Calculated properties

* Sc37Si30S7 (Amm2): r²SCAN (remark: the magnetic order is undecided) highest magnetic moment on any atom 0.11 μ_B, magnetization 0.01 T, absolute spin polarisation at the Fermi level 1 %
* ZrMnSi (P-62m): r²SCAN highest magnetic moment on any atom 3.25 μ_B, magnetization 0.64 T, absolute spin polarisation at the Fermi level 45 %, FM stabilisation energy against the most favourable competing order 89 meV per magnetic atom
* NiLi2O2 (R-3m): r2SCAN+U+rVV10 (remark: the magnetic order is undecided) highest magnetic moment on any atom 1.69 μ_B, magnetization 0.11 T, FM stabilisation energy against the most favourable competing order -1 meV per magnetic atom
* brownmillerite AlMnCa2O5: r2SCAN+U highest magnetic moment on any atom 3.37 μ_B, magnetization 0.43 T, absolute spin polarisation at the Fermi level 100 %, FM stabilisation energy against the most favourable competing order 5 meV per magnetic atom
* α-PbO2-type MnF2: r2SCANh highest magnetic moment on any atom 4.23 μ_B, magnetization 0.00 T, FM stabilisation energy against the most favourable competing order -24 meV per magnetic atom [experiment: MnF2 (rutile, P42/mnm): ordered moment = 5 μB (for Mn)]
* Zn4Co10MgSi5 (P4/mmm): r²SCAN highest magnetic moment on any atom 0.64 μ_B, magnetization 0.00 T, absolute spin polarisation at the Fermi level 0.00 %, FM stabilisation energy against the most favourable competing order -14 meV per magnetic atom
* Sn4Ce5 (P63/mcm): r²SCAN highest magnetic moment on any atom 1.31 μ_B, magnetization 0.27 T, absolute spin polarisation at the Fermi level 44 %, FM stabilisation energy against the most favourable competing order 9 meV per magnetic atom
* MoTe7S4O27F (P1): r2SCAN+rVV10 (remark: the magnetic order is undecided) highest magnetic moment on any atom 1.59 μ_B, magnetization 0.06 T, FM stabilisation energy against the most favourable competing order 0.0 meV per magnetic atom
* CrAlCaO4 (P-1): r²SCAN highest magnetic moment on any atom 2.39 μ_B, magnetization 0.00 T, FM stabilisation energy against the most favourable competing order -26 meV per magnetic atom
* Ba2FeWO6 (Fm-3m): r²SCAN highest magnetic moment on any atom 3.65 μ_B, magnetization 0.35 T, absolute spin polarisation at the Fermi level 100 %, FM stabilisation energy against the most favourable competing order 31 meV per magnetic atom [experiment: Ba2FeWO6 (I4/m): ordered moment = 3.49 μB (for Fe, 10 K, neutron powder diffraction)]
* MoO(AsO4) (Cc): r2SCAN+U highest magnetic moment on any atom 0.43 μ_B, magnetization 0.00 T, FM stabilisation energy against the most favourable competing order -7 meV per magnetic atom
* Pt3AgF16 (P-1): r²SCAN (remark: the magnetic order is undecided) highest magnetic moment on any atom 0.48 μ_B, magnetization 0.13 T, absolute spin polarisation at the Fermi level 100 %, FM stabilisation energy against the most favourable competing order 2 meV per magnetic atom
* Ni3Nb2Si (R-3m): r²SCAN highest magnetic moment on any atom 0.54 μ_B, magnetization 0.42 T, absolute spin polarisation at the Fermi level 7 %, FM stabilisation energy against the most favourable competing order 24 meV per magnetic atom
* PtIrCr2 (Cmcm): r²SCAN highest magnetic moment on any atom 2.74 μ_B, magnetization 0.00 T, absolute spin polarisation at the Fermi level 0.00 %, FM stabilisation energy against the most favourable competing order -381 meV per magnetic atom
* CuTi2Sb3 (P-4m2): r²SCAN (remark: the magnetic order is undecided) highest magnetic moment on any atom 0.17 μ_B, magnetization 0.04 T, absolute spin polarisation at the Fermi level 15 %, FM stabilisation energy against the most favourable competing order 0.0 meV per magnetic atom
* kotoite-type Co3B2O6: r2SCAN+U (remark: the magnetic order is undecided) highest magnetic moment on any atom 2.63 μ_B, magnetization 0.33 T, FM stabilisation energy against the most favourable competing order -8 meV per magnetic atom
* alpha-VTeO4: r2SCAN+U+rVV10 (remark: the magnetic order is undecided) highest magnetic moment on any atom 0.71 μ_B, magnetization 0.15 T, FM stabilisation energy against the most favourable competing order 0.0 meV per magnetic atom
* Hf7AuO16 (P1): r²SCAN (remark: the magnetic order is undecided) highest magnetic moment on any atom 0.37 μ_B, magnetization 0.04 T, FM stabilisation energy against the most favourable competing order -0.7 meV per magnetic atom
* AlFeW9 (Cmmm): r²SCAN highest magnetic moment on any atom 2.49 μ_B, magnetization 0.00 T, absolute spin polarisation at the Fermi level 0.00 %, FM stabilisation energy against the most favourable competing order -87 meV per magnetic atom
* FeUAs (Pnma): r²SCAN (remark: the magnetic order is undecided) highest magnetic moment on any atom 1.15 μ_B, magnetization 0.21 T, absolute spin polarisation at the Fermi level 100 %
* CsCl-type RhFe: r²SCAN highest magnetic moment on any atom 3.43 μ_B, magnetization 1.92 T, absolute spin polarisation at the Fermi level 82 %, FM stabilisation energy against the most favourable competing order 56 meV per magnetic atom [experiment: ordered moment = 3 μB (CsCl structure, for Fe, neutron scattering), saturation moment per atom = 1.85 μB (CsCl-type, polycrystal, 52.0 at.% Rh; high-temperature ferromagnetic phase, extrapolated to 0 K, magnetization)]
* TiGdSiO5 (P-1): r2SCAN+U highest magnetic moment on any atom 6.83 μ_B, magnetization 0.00 T, FM stabilisation energy against the most favourable competing order -11 meV per magnetic atom
* V2P4S13 (P-1): r2SCAN+rVV10 highest magnetic moment on any atom 1.71 μ_B, magnetization 0.00 T, FM stabilisation energy against the most favourable competing order -1 meV per magnetic atom
* LiMnTe2 (I-42d): r²SCAN highest magnetic moment on any atom 4.08 μ_B, magnetization 0.38 T, absolute spin polarisation at the Fermi level 100 %, FM stabilisation energy against the most favourable competing order 89.7 meV per magnetic atom